First-principles data

Calculations on SrTiTa2S6 (P-31m) with DFT (r2SCAN) yield a theoretical band gap of 0.00 eV.
Calculations on Th2(CN2)N2 (P-3m1) with hybrid DFT (HSE06) yield a theoretical band gap of 3.14 eV.
With Boltzmann equation in PET-MAD, on a structure that the potential relaxed and DFT didn't, we obtain for tetragonal K3Ba2Bi3 (#108) (temperature: 300) a share of the lattice thermal conductivity that is tunnelling between modes at 300 K by the Boltzmann equation in a learned potential of 14 %, a share of the heat-carrying phonons' scattering that is by four-phonon collisions at 300 K by the Boltzmann equation in a learned potential of 8 % and a free path beyond which half of the heat is carried at 300 K by the Boltzmann equation in a learned potential of 25.1 nm.
With hybrid DFT (HSE06), we obtain for orthorhombic Sc2Te3 (scandium(III) telluride) (#70) a volume of 30.2 Å³ per atom. Experimentally, it has a volume of 29.41 Å³/atom (298 K, diffraction).
Calculations on tetragonal CsMoAsO6 (#78) with hybrid DFT (HSE06) yield a theoretical least direct gap of 3.37 eV.
Calculations on monoclinic Rb4ThO4 (#12) with DFT (r2SCAN) yield a volume of 23.0 Å³ per atom.
Calculations on CaSb2S4 (R-3m) with optB86b-vdW yield a volume of 24.1 Å³ per atom.
With r2SCAN+rVV10, we obtain for orthorhombic K4ZrTe3Se (#62) a formation energy of -1.28 eV per atom.
With DFT (r2SCAN), we obtain for hexagonal SrSn3 (#194) a formation energy of -0.39 eV per atom.
Calculations on trigonal AuSb7Te (#156) with DFT (r2SCAN) yield a share of sunlight that a flat surface absorbs of 26 %, a plasmonic quality −ε1/ε2 at 633 nm of 0.73, a reflectance at 633 nm of 76 %, a transmittance of daylight through a film 10 nm thick of 14 %, a contrast of the reflectance between polarisations at 633 nm of 2 points and a mean ε2 of the transitions between bands from 800 to 2500 nm of 75.1.
With r2SCAN+rVV10, we obtain for tetragonal ErOI (#129) a volume of 22.9 Å³ per atom.
Calculations on orthorhombic MoCoB4 (#51) with DFT (r2SCAN) yield a net magnetic moment of 0.00 μB per atom.
Calculations on rhombohedral RbTa(PO4)2 (#148) with DFT (r2SCAN) yield a density of 4.07 g/cm³ and a cohesive energy of 5.85 eV/atom.
With r2SCAN+rVV10, we obtain for RuO4 (R3c) a net magnetic moment of 0.00 μB per atom.
With DFT (r2SCAN), we obtain for monoclinic CaCdB8O14 (#6) a net magnetic moment of 0.00 μB per atom.
With r2SCAN with independent particles and r2SCAN's gap, we obtain for orthorhombic Na2PdTe2 (#36) (gap: own, wavelength: 2000, thickness: 500) an electronic permittivity by independent particles of 10.11.
Calculations on hexagonal Hf2ZrHgB4 (#187) with DFT (r2SCAN) yield a phonon-limited resistivity at 300 K along the best direction of 7.22 μΩ cm, a ratio of the highest to the lowest resistivity by direction of 9.05, a phonon-limited resistivity at 77 K by Ziman's formula in r2SCAN of 1.54 μΩ cm, a rise of the phonon-limited resistivity with temperature at 300 K in r2SCAN of 0.399 % per K, a Drude lifetime of the electrons at 300 K in r2SCAN of 25.6 fs and a plasma energy in r2SCAN of 4.32 eV.
Calculations on RbNbSe2 (P63/mmc) with hybrid DFT (HSE06) yield a net magnetic moment of 0.00 μB per atom.
With r2SCAN+rVV10, we obtain for hexagonal GeSiAs2 (#194) a density-of-states mass of the electrons of 0.605 mₑ, an electron mass in the lightest direction of 0.263 mₑ, an electron mass in the heaviest direction of 0.312 mₑ, an electrons' distance to the next band at their edge of 0.29 eV, a density-of-states mass of the holes of 0.444 mₑ and a hole mass in the lightest direction of 0.119 mₑ.
With DFT (r2SCAN), we obtain for cubic Fe3NiN (#221) a density of 7.47 g/cm³, an energy above competing phases of 54 meV/atom and a cohesive energy of 4.74 eV/atom.
With an optimally tuned hybrid (PBE-based), we obtain for trigonal Mg3Si2Te6 (#163) a tuned share of exact exchange at short range of 37.4 % and a spread of the Wannier function that it's tuned on of 3.23 Å².
Calculations on trigonal Ti2Si2N5 (#164) with r2SCAN+rVV10 yield a net magnetic moment of 0.00 μB per atom.
With r2SCAN+rVV10, we obtain for trigonal NbSeS (#164) a density of 5.38 g/cm³, an energy above competing phases of 11 meV/atom, a cohesive energy of 5.30 eV/atom and a states at Fermi level of 0.39 per eV per atom.
With DFT (r2SCAN), we obtain for KAlSi (I41md) a net magnetic moment of 0.00 μB per atom.